tetragonal B₂Nb₂Os in P4/mbm, no. 127
functional: PBE
calculated E_gap: 0.00 eV

hexagonal Li₂MgS₂ in P6₃mc, no. 186
functional: DD-RSH-CAM
calculated E_gap: 5.74 eV

chalcopyrite zinc silicon phosphide
functional: DD-r²SCANH with spin-orbit coupling
calculated E_gap: 2.06 eV
measured: band gap 2.1 eV (chalcopyrite, earlier experiments on single crystals)

orthorhombic CaCs₂O₄Th in Pnnm, no. 58
functional: HSE06
calculated E_gap: 4.07 eV

GaTeCl7 in P3
functional: HSE06
calculated E_gap: 3.94 eV

monoclinic Cl₁₀Sc₅Y₂ in Cm, no. 8
functional: r2SCAN
calculated E_gap: 0.00 eV

monoclinic BiBr₆Cs₂Tl in C2/m, no. 12
functional: r2SCAN
calculated E_gap: 3.48 eV

orthorhombic Bi₂I₃InO₃ in Pmmn, no. 59
functional: HSE06
calculated E_gap: 1.86 eV

monoclinic O₅TiV₂ in Cc, no. 9
functional: r²SCAN+U
calculated E_gap: 1.22 eV

CaMn2Al2 in Immm
functional: r2SCAN
calculated E_gap: 0.00 eV

orthorhombic BiK₃Pd in Cmcm, no. 63
functional: r2SCAN
calculated E_gap: 0.00 eV

Ba2HgO2I2 in C2/m
functional: LDA
calculated E_gap: 3.11 eV

rhombohedral Au₃Cs₃PSb in R3m, no. 160
functional: r²SCAN+rVV10
calculated E_gap: 1.54 eV

BeBrCl in Cmc21
functional: HSE06+D3
calculated E_gap: 6.92 eV

double perovskite Ca₂LuO₆Ta
functional: HSE06
calculated E_gap: 5.69 eV

trigonal SSb₂Te₂ in P3̄m1, no. 164
functional: HSE06
calculated E_gap: 0.51 eV

orthorhombic antimony selenide in Pnma, no. 62
functional: HSE06
calculated E_gap: 1.40 eV
measured: band gap 1.2 eV (300 K)

rhombohedral Cl₆CsMo in R3̄m, no. 166
functional: r2SCAN
calculated E_gap: 0.26 eV

monoclinic InO₆Sr₂Ta in P2₁/c, no. 14
functional: HSE06
calculated E_gap: 5.87 eV
measured: band gap 3.84 eV (powder, diffuse reflectance)

Ti2V4H13 in Amm2
functional: r2SCAN
calculated E_gap: 0.00 eV

monoclinic Ga₃H₁₁Na₂ in Pm, no. 6
functional: HSE06
calculated E_gap: 5.89 eV

rhombohedral CoF₆Pd in R3̄, no. 148
functional: r²SCAN+U
calculated E_gap: 1.45 eV

orthorhombic BiCsNb₂O₇ in Amm2, no. 38
functional: HSE06
calculated E_gap: 4.00 eV

cubic potassium niobate
functional: HSE06
calculated E_gap: 2.83 eV

Ra2BiO3I in R-3
functional: HSE06
calculated E_gap: 4.61 eV

hexagonal Br₃CoRb in P6₃/mmc, no. 194
functional: r²SCAN+rVV10
calculated E_gap: 1.36 eV

trigonal thulium oxyselenide in P3̄m1, no. 164
functional: HSE06
remark: 4f levels left out
calculated E_gap: 3.08 eV

tetragonal In₄IrLaMg in P4/mmm, no. 123
functional: r2SCAN
calculated E_gap: 0.00 eV

orthorhombic CoIr₂Si in Pnma, no. 62
functional: r2SCAN
calculated E_gap: 0.00 eV

zinc-blende ZnTe
functional: an optimally tuned hybrid with spin-orbit coupling
calculated E_gap: 2.34 eV
measured: band gap 2.25 eV (sphalerite, at Γ)

monoclinic PbSSeSn in P2₁/m, no. 11
functional: r²SCAN+rVV10
calculated E_gap: 0.82 eV

rhombohedral HfO₂S₂Zr in R3̄m, no. 166, start: r²SCAN
functional: GW (G0W0 from r²SCAN)
calculated E_gap: 2.05 eV